{"formula": "(11-20)-oriented RbCrSe2 surface", "sg": "P-3m1", "case": "thickness t = 7.6 Å", "xc": "mBEEF", "valence band maximum below the vacuum level [eV]": 3.71}
{"formula": "(010)-oriented WIrCo2 surface", "sg": "Cmcm", "case": "thickness t = 8.9 Å", "xc": "PBEsol", "total magnetic moment per atom [μB/atom]": 0.16}
{"formula": "V4SbSe8", "sg": "I-4m2", "case": "neutral H interstitial (H_i), 26-atom supercell, elemental reference states", "xc": "MACE-MPA-0 (machine-learned potential)", "formation enthalpy [eV]": 0.45}
{"formula": "SrCu2SiS4", "sg": "I-42m", "case": "(100) surface, 15.3 Å film", "xc": "SG4", "computed smallest valence-to-conduction band gap at the same k-point [eV]": 1.345, "experiment": "bulk SrCu2SiS4 (P31): smallest direct gap = 3.4 eV (powder, diffuse reflectance)"}